First-principles data

PBEsol+SOC predicts that ordered NpOI0.25Br0.75 in I4mm has a maximum local spin moment of 3.563 μB and a largest orbital moment magnitude on any atom of 2.807 μB.
HISS gives UGeSe in I4/mmm (+1.5% uniaxial strain along [001]) a maximum local spin moment of 2.313 μB. In the lab, unstrained UGeSe (UGeTe type, I4/mmm) shows an ordered moment of 0.3 μB (for U).
HSE06 hybrid DFT gives BaCeCo2O6 in P4/mmm (at 4 GPa) (remark: doubtful) a maximum local spin moment of 0.002 μB.
PBEsol+SOC predicts that neptunium tetrafluoride in I41/amd has a maximum local spin moment of 2.656 μB and a largest orbital moment magnitude on any atom of 3.552 μB.
HSE06 hybrid DFT gives TiCsSe2 in C2/c (ε_biax = -3% in the (100) plane, all other strains zero) a maximum local spin moment of 0.899 μB, a strain energy E_s of 10.35 meV per atom and a ⟨σ_∥⟩ (tension positive) of -1.479 GPa.
r2SCAN meta-GGA predicts that Mn4BeSe3Te2 in Imm2 (remark: not the ground state) has a maximum local spin moment of 4.492 μB.
r2SCAN+rVV10 predicts that rhombohedral bismuth ferrite in R3c (shear strain of +5.4% between the [1-100] and [11-20] directions) has a maximum local spin moment of 3.876 μB. Experimentally, unstrained BiFeO3 (R3c) has an ordered moment of 3.8 μB (for Fe, approximate).
TASK predicts that VMg2O3 in Immm has a maximum local spin moment of 2.664 μB.
HSE06 hybrid DFT predicts that rutile vanadium dioxide in P42/mnm (-2.4% uniaxial deformation along [110]) has a maximum local spin moment of 1.028 μB.
HSE06 hybrid DFT predicts that Mn3Mg4S6Se in R3m has a maximum local spin moment of 4.530 μB.
DFT-LDA gives CoHgC4N4Se4 in I-4 (biaxial ε_∥ = +1.6%, (001) plane) a maximum local spin moment of 2.376 μB.
vdW-DF2 predicts that CrRbTeO6 in P312 has a maximum local spin moment of 0.986 μB, a spin-orbit-induced magnetic anisotropy energy (positive for an easy axis) of -0.008 meV per atom, a K_u of -0.079 MJ/m³ and an orbital moment of the most magnetic element of -0.004 μB.
r2SCAN meta-GGA gives Cr4YCa3O12 in Pm a maximum local spin moment of 2.390 μB.
HSEsol predicts that AlVBi2O6 in P4/mmm has a maximum local spin moment of 1.737 μB.
r2SCAN+D3(BJ) gives C30H15IN9 in P1 (at a pressure of 2 GPa) (remark: doubtful: the cell isn't fully relaxed) a maximum local spin moment of 0.097 μB.
HSE06 hybrid DFT gives RhLi2Cs2O4 in Immm (biaxial ε_∥ = +1%, (001) plane) a maximum local spin moment of 0.618 μB.
HSE06 hybrid DFT predicts that Pb2MnO3 in P-3m1 (on the lattice of Ba2MnO3) has a maximum local spin moment of 4.616 μB.
PBEsol+U predicts that nickel tantalate in P42/mnm has a maximum local spin moment of 1.695 μB. Experimentally, it has an ordered moment of 1.93 μB (tri-rutile, for Ni, 2 K, neutron powder diffraction).
HISS predicts that Fe2Te3O12 in P21/c (remark: not the ground state) has a maximum local spin moment of 4.284 μB.
HSE12 predicts that NiLi2Br5 in Cm (biaxial ε_∥ = -1.6%, (010) plane) has a maximum local spin moment of 1.144 μB.
LDA+U gives MoNiF6 in R-3 (uniaxial strain ∥ [0001]: +2.4%, transverse dimensions constant) a maximum local spin moment of 1.702 μB.
sX-LDA predicts that FeTiN in P4/nmm (udud magnetic order) has a maximum local spin moment of 3.957 μB.
PBE+U gives V2CaCs2O7 in I4/mmm a maximum local spin moment of 0.000 μB.
LAK predicts that cubic rubidium nickel fluoride has a maximum local spin moment of 1.736 μB.
LDA+U predicts that cuprous ferrite in C2/m (biaxial ε_∥ = +2.4%, (001) plane) has a maximum local spin moment of 4.133 μB. Measurements on unstrained CuFeO2 (C2/m) find an ordered moment of 4.17 μB (for Fe, 4 K, neutron powder diffraction).
optB86b-vdW gives TiCoNiAl in F-43m (remark: doubtful) a maximum local spin moment of 0.469 μB.
HSE06 hybrid DFT gives barium cuprate in P4/nmm a maximum local spin moment of 0.746 μB.
v2-sregTM predicts that InVO3 in P63/mmc has a maximum local spin moment of 1.858 μB and an optical transition energy (median) of 5.603 eV.
HSEsol predicts that Bi2RuAlO6 in R-3 (+0.5% biaxial strain in the (0001) plane) has a maximum local spin moment of 0.765 μB.
HISS gives Cu3Ti2 in I4/mmm (biaxial ε_∥ = +0.5%, (001) plane) (remark: doubtful: the k-mesh, or the interpolation on it, may be too coarse) a maximum local spin moment of 0.797 μB.
PBEsol+SOC predicts that FeMgC2O6 in R-3 has a maximum local spin moment of 3.586 μB and a largest orbital moment magnitude on any atom of 0.289 μB.
DFT-LDA gives C5H10N2NiO8 in P-1 (at a pressure of 4 GPa) a maximum local spin moment of 1.513 μB.